First-principles data

We ran mBEEF on SnGaLiS₄ (space group I4̄) and found that its mean atomic volume is 24.0 Å^3/atom.
When PtPdScY (space group Amm2) (at the lattice parameters of YScPdCu) is calculated with HSE, the calculated band gap is 0.00 eV.
We ran HSE12s on SnGe3C2 (space group Cm) (at 8 GPa) and found that its average DOS within approximately ±0.2 eV of the Fermi level is 0.232 states/eV per atom.
When CaCu4P2 (space group R-3m) is calculated with GGA-PBEsol, the mean atomic volume is 14.3 Å^3/atom.
When Zn₃HgS₂Se₂ (space group Amm2) is calculated with PBEsol+D3(BJ) (remark: doubtful: it includes the strain energy of another functional's geometry), the E_f is -0.57 eV/atom.
We ran GFN1-xTB (tight binding) on HgPb₃Se₂Te₂ (space group R3̄m) and found that its B0 is 86 GPa.
When Hf3Au6Zn2Ga (space group Immm) is calculated with HSEsol, the average DOS within approximately ±0.4 eV of the Fermi level is 0.252 states/eV per atom.
Measurements on C (R-3m) find a volume of 8.74 Å³/atom (diffraction). We ran optB88-vdW on rhombohedral graphite (C) (space group R-3m) and found that its mean atomic volume is 8.7 Å^3/atom.